{"formula": "Co2MnAl", "sg": "Fm-3m", "xc": "r2SCAN", "average volume per atom [Å³/atom]": 11.3}
{"formula": "ScNi3Ge2", "sg": "P63/mmc, No. 194", "xc": "r2SCAN", "average volume per atom [Å³/atom]": 13.5}
{"formula": "alpha-GeTe", "sg": "R3m", "xc": "r2SCANh", "average volume per atom [Å³/atom]": 28.1, "experiment": "GeTe (Fm-3m): volume = 27.16 Å³/atom (diffraction)"}
{"formula": "MgAl2GeN4", "sg": "I-42m, No. 121", "xc": "HSE06", "average volume per atom [Å³/atom]": 11.0}
{"formula": "Li2MgHfO4", "sg": "I-4m2", "xc": "r2SCAN", "average volume per atom [Å³/atom]": 9.8}
{"formula": "olivine Mn2GeO4", "xc": "r2SCAN+U", "average volume per atom [Å³/atom]": 12.2}
{"formula": "AsPO5", "sg": "P212121", "xc": "r2SCAN", "average volume per atom [Å³/atom]": 11.3, "experiment": "volume = 11.14 Å³/atom (diffraction)"}
{"formula": "Sr3Rh2O7", "sg": "I4/mmm, No. 139", "xc": "r2SCAN", "average volume per atom [Å³/atom]": 13.1}
{"formula": "Cu2CdBr4", "sg": "I-42m, No. 121", "xc": "r2SCAN+rVV10", "average volume per atom [Å³/atom]": 26.0}
{"formula": "TiVGeC", "sg": "P63mc, No. 186", "xc": "r2SCAN", "average volume per atom [Å³/atom]": 12.5}
{"formula": "ThSn", "sg": "Fm-3m", "xc": "r2SCAN", "average volume per atom [Å³/atom]": 33.1}
{"formula": "Fe3Pd4Cu", "sg": "P4/mmm, No. 123", "xc": "r2SCAN", "average volume per atom [Å³/atom]": 13.6}